DFT results

GGA-PBE run on PbBi₂Te₄ [I4̄m2] finished: V/N = 38 A^3/atom
r²SCAN run on ordered Sn₀.₁Si₀.₄Ge₀.₅ [I4̄], uniaxial strain ε = +0.5% along [001] finished: V/N = 23 A^3/atom
GGA-PBE run on VS₂ [Pnnm] finished: V/N = 17 A^3/atom
LDA run on ordered Al₀.₈₇₅Ga₀.₁₂₅As [Pm] finished: V/N = 22 A^3/atom
GGA-PBEsol run on Mn₂Ni₄ZnGe [C2/m] finished: V/N = 12 A^3/atom
revPBE run on Ga2AlBi3 [I-4m2] finished: V/N = 35 A^3/atom
GGA-PBE run on Ge₅Si [I4̄m2] finished: V/N = 23 A^3/atom
rigid-ion Morse (force field) run on alpha-LiAlO2 [R-3m], -1.2% biaxial strain in the (0001) plane finished: V/N = 8 A^3/atom [experiment: unstrained LiAlO2 (P41212): volume = 10.43 Å³/atom (345 K, diffraction)]
rev-vdW-DF2 run on ordered W₀.₂₅Mo₀.₇₅STe [Pm], +3% (001) biaxial strain finished: V/N = 23 A^3/atom
r²SCAN run on CaPt₂Cd [Fm3̄m] finished: V/N = 19 A^3/atom
GGA-PBE run on Li₂BiSbF₁₂ [P1̄] (remark: doubtful) finished: V/N = 15 A^3/atom
rigid-ion Morse (force field) run on SrCaSn2O6 [Pmma], Pmma order with 33% unlike pairs finished: V/N = 13 A^3/atom
Tersoff (force field) run on ordered Ge₀.₁₂₅Si₀.₈₇₅ [R3m], -1.5% (0001) biaxial strain finished: V/N = 20 A^3/atom
PET-MAD-S 1.6 (machine-learned potential) run on cubic diamond (C), uniaxial strain ε = +1.5% along [001] finished: V/N = 6 A^3/atom [experiment: unstrained C (Fd-3m): volume = 5.67 Å³/atom (303 K, diffraction)]
GFN1-xTB (tight binding) run on ordered Sn₀.₂₅Si₀.₇₅C [P4̄3m], uniaxial strain ε = +1.6% along [111] finished: V/N = 12 A^3/atom
PET-OMAD-S+D3(BJ) (machine-learned potential) run on In₉Ga₃Se₆TeS₅ [P31m], -3% (0001) biaxial strain finished: V/N = 25 A^3/atom